Calculated properties

formula	space group	system	functional	remark	volume [Å³/atom]	expt.
GeNbSi2C3Sn	Cm	-	HSE	-	15	-
GaAl3PN2As	Pm, monoclinic	-	r2SCAN+D3(BJ)	-	15	-
CrMoAu10	C2/m	-	GGA-PBEsol	doubtful	17	-
TaPt2 intermetallic	I4/mmm, tetragonal	-	TM	-	16	TaPt2 (Cmcm): volume 15.90 Å³/atom (diffraction)
Cd3Mn2SeTe4	I-4m2, tetragonal	-	GGA-PBEsol	not the ground state	31	-
AlB2As3	P3m1, trigonal	-	PET-MAD-S 1.6 (machine-learned potential)	-	17	-
Cd2HgS2Te	I-4m2	-	HSE	-	29	-
RuCoNiAl3 intermetallic	P4mm, tetragonal	-	MS-B86bl	-	12	-
LiZrRhSn intermetallic	F-43m, cubic	-	PET-MAD-S 1.6 (machine-learned potential)	-	17	-
Ga5N2As2Sb	R3m	-	r²SCAN	-	19	-
barium indium oxide Ba2In2O5	I-42m, tetragonal	-	MACE-MPA-0 (machine-learned potential)	-	18	Ba2In2O5 (Ima2): volume 16.97 Å³/atom (diffraction)
Tl3VSe3S	R3m, rhombohedral	-	vdW-DF2	-	33	-
Bi4Se3O4	Amm2, orthorhombic	-	r²SCAN	-	20	-
LaCu2Ge2	I4/mmm	-	GGA-PBEsol	-	18	-
NaAlI4	I-4	-	LDA	-	40	NaAlI4 (Pnma): volume 41.29 Å³/atom (diffraction)
wurtzite GaP	P63mc	+0.5% biaxial strain in the (11-20) plane	GFN1-xTB (tight binding)	-	23	unstrained GaP (F-43m): volume 20.24 Å³/atom (diffraction)
GeO	P213, cubic	-	GGA-PBEsol	-	14	-
ReFeB2	Amm2	-	r²SCAN	-	9	-
scandium niobium phosphide ScNbP2	R-3m, rhombohedral	-	HSE	-	17	-
Mg4Nb2O9	P63/m	-	GGA-PBEsol	-	11	Mg4Nb2O9 (P-3c1): volume 10.79 Å³/atom (diffraction)
titanium carbide Ti6C	Cmmm, orthorhombic	-	revTPSS	-	15	-
indium aluminum nitride InAlN2	Pmc21, orthorhombic	-	r²SCAN	-	13	-
Cd3Hg2STe4	R3m, rhombohedral	-	r²SCAN	-	33	-
Zn5Ag intermetallic	P4/mmm, tetragonal	-	HSE	-	15	-